DFT results

## Pd4Si2Sr (P42/mnm, #136), neutral B in an interstitial position (B_i), 28-atom cell
hybrid DFT (HSE06) results
density of electronic states g(E) within roughly 0.4 eV on either side of the Fermi level: 0.357 states/eV per atom

## Co8ZnCdSi6 (R3)
DFT (r2SCAN) results
remark: doubtful: it includes the strain energy of another functional's geometry
formation enthalpy: -0.24 eV per atom

## ordered Ta0.8Nb0.2N (Cm, #8), Hf replacing Ta (Hf_Ta) (site 3 of 4), 1 in 12
AM05 results
density of electronic states g(E) within roughly 0.4 eV on either side of the Fermi level: 0.231 states/eV per atom

## Ni3Sn-type AlLa3(0001) slab, 5.4 Å film
DFT (PBEsol) results
E_vac − EF: 3.18 eV

## AlIn2PSb2 (Pm, #6)
hybrid DFT (HSE06) results
energy at which optical absorption first reaches 10 per micrometre: 2.067 eV
reflectivity at 589 nm: 37.58 %
n(589 nm): 4.097
k (589 nm): 0.524
n(193 nm): 0.969
k (193 nm): 2.397

## ScZrGa4 (Imm2), Ta substituting for Sc, 25% Ta
DFT (r2SCAN) results
a-axis lattice constant: 3.978 Å
b-axis length: 6.581 Å
unit cell dimension c: 7.905 Å
average distance from the dopant site to its 10 nearest neighbors: 2.902 Å
ΔV_atom/V_atom: -1.594 %

## Al3Nb2Ni (P63/mmc, #194), neutral antisite Al on the Nb sublattice (Al_Nb), 36-atom cell
DFT (r2SCAN) results
mean outward displacement of first-shell atoms from the defect site: 0.017 Å
greatest distance moved by any host atom: 0.055 Å

## Ga2OSc4 (I4/mmm, #139)
DFT (r2SCAN) results
density of electronic states g(E) within roughly 0.2 eV on either side of the Fermi level: 0.422 states/eV per atom

## F6NiRh (P312, #149)
DFT (PBEsol) results
remark: without LO-TO splitting
highest optical phonon frequency at Γ: 537 cm-1

## hafnia (HfO2) (C2/m, #12)
MACE-MPA-0+D3(BJ) (machine-learned potential) results
V/N: 14.5 Å³ per atom
observed: HfO2 (P21/c): volume 11.53 Å³/atom (diffraction)

## In12MgSn3 (P4/mmm, #123), neutral vacancy on the In sublattice (V_In) (site 2 of 5), 32-atom cell, from the pure elements
r2SCAN+rVV10 results
remark: doubtful: it includes the strain energy of another functional's geometry
formation energy: 0.57 eV

## AlCuNi2(110) slab (Pmmm, #47), 8.2 Å film
DFT (r2SCAN) results
density of electronic states g(E) within roughly 0.2 eV on either side of the Fermi level: 0.414 states/eV per atom